Relaxed structures from a DFT study of Cr on Y's site in YOF (R-3m)

They can include metastable forms and reference structures, such as a clean host or a free molecule. Learned potentials proposed many of the starting structures, and made any amorphous part.

A periodic cell (CrF22O22Y21, net moment 3 μB), relaxed in DD-RSH-CAM with forces of up to 0.13 eV/Å left:
66
Lattice="7.5924 -6.5752 0 -7.5924 -2.1917 6.2998 -1.8981 -7.6711 -6.2998" pbc="T T T"
F -0.002 -8.783 -5.617
Y 3.77 -13.126 -4.605
Y -1.879 -9.915 -4.606
Y 1.901 -9.861 -4.551
O -1.938 -7.704 -4.1
O 3.783 -10.993 -4.011
O 0.003 -10.946 -3.968
O 1.861 -7.641 -3.977
O 1.956 -14.204 -3.938
O 0.018 -13.15 -2.27
O -5.702 -9.869 -2.32
O 1.928 -9.872 -2.325
O 5.683 -9.843 -2.337
O -1.839 -9.683 -2.314
O -0.275 -6.721 -2.304
O -3.555 -6.617 -2.304
Cr -1.935 -7.703 -2.236
Y 5.677 -7.669 -1.751
Y 3.846 -10.972 -1.733
Y -3.793 -10.927 -1.739
Y 0.025 -10.917 -1.725
Y -5.643 -7.685 -1.715
Y 1.865 -7.711 -1.732
Y -0.065 -4.419 -1.722
F 1.985 -12.085 -0.766
F 1.793 -5.553 -0.809
F -5.679 -12.035 -0.691
F -1.917 -11.979 -0.743
F -7.564 -8.778 -0.685
F 3.765 -8.791 -0.704
F -0.029 -2.215 -0.683
F 0.221 -8.878 -0.561
F -3.907 -8.835 -0.647
F -1.89 -5.209 -0.55
F -1.88 -14.225 0.668
F 0.008 -11.072 0.708
F -3.803 -10.983 0.746
F 5.642 -7.68 0.657
F -5.723 -7.64 0.712
F 0.105 -4.372 0.727
F 3.736 -4.402 0.665
F -1.899 -7.653 0.77
F 1.985 -7.6 0.759
F -3.862 -4.357 0.756
Y -1.897 -12.058 1.746
Y -7.588 -8.766 1.71
Y -3.773 -8.755 1.731
Y -0.022 -8.739 1.736
Y -1.907 -5.502 1.74
Y 3.794 -8.765 1.752
Y -5.711 -5.478 1.78
Y 1.911 -5.476 1.791
O -1.887 -9.871 2.289
O 1.865 -9.851 2.304
O -7.597 -6.637 2.349
O -3.816 -6.57 2.313
O 0.013 -6.554 2.317
O -1.856 -3.275 2.315
O -3.794 -8.775 4.008
O -0.019 -8.758 4.032
O -5.716 -5.477 4.016
O -1.908 -5.474 4.015
Y -3.813 -6.571 4.55
Y 0.001 -6.563 4.549
Y -5.709 -3.289 4.542
F -1.908 -7.647 5.628
